DFT results

La₂NAs (space group P4/mmm)
functional: HSE06
atomic volume: 24 Å³/atom

UGeS (space group I4/mmm)
functional: r2SCAN
remark: doubtful
atomic volume: 21 Å³/atom
lab value: UGeS (P4/nmm): volume 20.11 Å³/atom (diffraction)

YScTi4Co2 (space group Pm)
functional: PBEsol
atomic volume: 17 Å³/atom

InGeTe3 (space group P-31m)
functional: r2SCAN+rVV10
atomic volume: 32 Å³/atom

gallium ferrite (FeGaO₃) (space group P6₃/mmc)
functional: PBEsol
atomic volume: 10 Å³/atom

BaSiO3 (space group P212121)
functional: r2SCAN
atomic volume: 16 Å³/atom

Hf₄C₂AsS (space group P-6m2)
functional: LDA
atomic volume: 15 Å³/atom

Pb4SnSe3Te2 (space group R3m), -1.5% biaxial strain in the (11-20) plane
functional: r2SCAN
atomic volume: 31 Å³/atom